Simulation summary

Within GGA-PBEsol, LiTiRhSn (F-43m) (remark: without LO-TO splitting) is found to have a highest optical phonon frequency at Γ of 417 cm^-1.

Within PET-MAD-S 1.6 (machine-learned potential), Pb3SnS4 (R-3m) (at 4 GPa) (remark: without LO-TO splitting) is found to have a highest optical phonon frequency at Γ of 264 cm^-1.

LiSrAs (P4/nmm) was studied in HSE (remark: without LO-TO splitting), where its highest optical phonon frequency at Γ equals 393 cm^-1.

Within rev-vdW-DF2, In2Al2AsSb3 (P-4m2) (remark: without LO-TO splitting) is found to have a highest optical phonon frequency at Γ of 319 cm^-1.

Within r²SCAN, Rh5Zn (P4/mmm) (+2.4% biaxial strain in the (001) plane, other dimensions held) (remark: without LO-TO splitting) is found to have a highest optical phonon frequency at Γ of 212 cm^-1.

Ti3GaN2 (P6_3/mmc) was studied in GGA-PBEsol (remark: without LO-TO splitting), where its highest optical phonon frequency at Γ equals 588 cm^-1.

CsZnTlF4 (I4mm) was studied in HSE (remark: without LO-TO splitting), where its highest optical phonon frequency at Γ equals 390 cm^-1.

In experiments on In2S3 (tetragonal defect spinel, I41/amd) at ambient pressure, the highest zone-centre phonon is 367 cm⁻¹ (Raman scattering). Within HSE, In2S3 (R-3c) (at 4 GPa) (remark: without LO-TO splitting) is found to have a highest optical phonon frequency at Γ of 369 cm^-1.

LiAgSe (Cmme) was studied in GGA-PBEsol (remark: without LO-TO splitting), where its highest optical phonon frequency at Γ equals 364 cm^-1.

Ag3PS2Te2 (C2) was studied in GGA-PBEsol (remark: without LO-TO splitting), where its highest optical phonon frequency at Γ equals 477 cm^-1.

Ba2CrSbO6 (Fm-3m) (+1.5% biaxial strain in the (111) plane, other dimensions held) was studied in GGA-PBEsol (remark: without LO-TO splitting), where its highest optical phonon frequency at Γ equals 685 cm^-1.

WMoSi2 (P2_1/m) was studied in GGA-PBEsol (remark: without LO-TO splitting), where its highest optical phonon frequency at Γ equals 464 cm^-1.

Within PET-OMAD-S (machine-learned potential), Ta2WV (P4/mmm) (remark: without LO-TO splitting) is found to have a highest optical phonon frequency at Γ of 246 cm^-1.

Within PET-OMat-S (machine-learned potential), Li3NbO4 (I-42m) (remark: without LO-TO splitting) is found to have a highest optical phonon frequency at Γ of 788 cm^-1.

Within GGA-PBEsol, Ir2GeSb (Pmc2_1) (remark: without LO-TO splitting) is found to have a highest optical phonon frequency at Γ of 272 cm^-1.

Within PET-OMat-S (machine-learned potential), AlB3P2Sb2 (Cmm2) (remark: without LO-TO splitting) is found to have a highest optical phonon frequency at Γ of 614 cm^-1.

Within LDA, GaSbSSe2 (P3m1) (remark: without LO-TO splitting) is found to have a highest optical phonon frequency at Γ of 239 cm^-1.

Within r2SCAN+rVV10, Pt3NbSe2Te6 (P3m1) (remark: without LO-TO splitting) is found to have a highest optical phonon frequency at Γ of 243 cm^-1.

NbAgCo4 (F-43m) (on the lattice of NbAgCu4) was studied in PET-OMat-S (machine-learned potential) (remark: without LO-TO splitting), where its highest optical phonon frequency at Γ equals 296 cm^-1.

Within r2SCAN+D3(BJ), BaThF6 (Fm-3m) (remark: without LO-TO splitting) is found to have a highest optical phonon frequency at Γ of 551 cm^-1.

Al4N3As (P3m1) (at 3 GPa) was studied in r²SCAN (remark: without LO-TO splitting), where its highest optical phonon frequency at Γ equals 840 cm^-1.

Within BEEF-vdW, MoB2 (Pmmn) (remark: without LO-TO splitting) is found to have a highest optical phonon frequency at Γ of 751 cm^-1.

TiSiO4 (P6_3mc) was studied in r²SCAN (remark: without LO-TO splitting), where its highest optical phonon frequency at Γ equals 1150 cm^-1.

Within GGA-PBEsol, Sr2CdAsSb (Cmc2_1) (+1.5% biaxial strain in the (010) plane, other dimensions held) (remark: without LO-TO splitting) is found to have a highest optical phonon frequency at Γ of 159 cm^-1.